Computed values

## Y4MgAu (F-43m)
r²SCAN results
magnetic moment per atom: 0.1 μB/atom

## Na₂Cr₂AsSe₆ (C2/m, No. 12)
r²SCAN results
magnetic moment per atom: 0.5 μB/atom

## MnPd4Au2 (P1)
r²SCAN results
magnetic moment per atom: 0.0 μB/atom

## Ba₃LaSn₂O₉ (P-3m1, No. 164)
r²SCAN results
magnetic moment per atom: 0.1 μB/atom

## FeAl12 (Im-3)
r²SCAN results
magnetic moment per atom: 0.0 μB/atom

## Ti₄AgZn₅ (P4/mmm, No. 123)
r²SCAN results
magnetic moment per atom: 0.0 μB/atom

## MnCoNiAl (F-43m)
r²SCAN results
magnetic moment per atom: 1.2 μB/atom
experiment: MnCoNiAl (alloy, Pm-3m): saturation moment per atom = 1.175 μB (5 K, magnetisation isotherm to 50 kOe)

## Pd14CuAg (Amm2)
r²SCAN results
magnetic moment per atom: 0.3 μB/atom

## CrRhO₄ (P2₁/c, No. 14)
r²SCAN+U results
magnetic moment per atom: 0.2 μB/atom

## Bi₂CuMnSe₅ (Cmc2₁, No. 36)
r²SCAN+rVV10 results
magnetic moment per atom: 0.4 μB/atom

## Ra₂Cu(PO₄)₂ (C2/m, No. 12)
r²SCAN results
magnetic moment per atom: 0.0 μB/atom

## Sr₁₂MgAg₆ (Im-3, No. 204)
r²SCAN results
magnetic moment per atom: 0.0 μB/atom